1. trigonal MgSiN2 (space group P3m1, No. 156): PBE K_0 150 GPa [observed: MgSiN2 (Pna21): bulk modulus 184 GPa (powder)]
2. trigonal MgCd7S6Se2 (space group P3m1, No. 156): r2SCAN electron effective mass 0.15 m_0
3. trigonal Sn2ZnS3 (tin zinc sulfide) (space group P3m1, No. 156): PBE density ρ 3.689 g/cm³, average nearest-neighbour interatomic distance 2.524 Å, a 3.845 Å, unit-cell edge length c 14.03 Å, avg. NN distance at the Sn site (4 neighbors) 2.949 Å
4. monoclinic HgP4 (mercury phosphide) (space group P21/c, No. 14): LDA formation energy from the elements 0.02 eV per atom
5. orthorhombic GaAlSb2 (gallium aluminum antimonide) (space group Pmc21, No. 26), shear strain of +3.6% between the [100] and [010] directions: PBEsol calculated bandgap energy 0.20 eV
6. orthorhombic KLaZr2O6 (potassium lanthanum zirconium oxide) (space group Amm2, No. 38): LDA calculated smallest direct gap 3.364 eV
7. trigonal TiO2 (titanium oxide) (space group P3221, No. 154), (11-20) in-plane biaxial strain of +2.4%, no out-of-plane cell relaxation: PBEsol (remark: doubtful) electron effective mass 1.07 m_0 [observed: unstrained TiO2 (anatase, I41/amd): electron mass 1 m_e (approximate)]
8. MnS2 (space group Pnnm), +0.75% uniaxial strain along [100]: PBEsol net magnetic moment μ 0.00 μB/atom
9. Sn3GeO8 (space group Pmmm), +2.25% shear strain between [001] and [010]: PBE0@PBE calculated smallest direct gap 2.822 eV
10. tetragonal Al4P3As (space group P-4m2, No. 115): PBE K_0 79 GPa
11. hcp La: PBEsol volume 34.6 Å^3/atom [observed: La (Fm-3m): volume 37.13 Å³/atom (diffraction)]
12. trigonal TiVS4 (titanium vanadium sulfide) (space group P-3m1, No. 164), -1.6% (0001) biaxial strain: PBE+D3(BJ) a 3.207 Å, unit-cell edge length c 11.18 Å, density ρ 3.786 g/cm³, average nearest-neighbour interatomic distance 2.363 Å, minimum distance from Ti to its nearest neighbors 2.379 Å, largest Ti–ligand distance in the first coordination shell 2.379 Å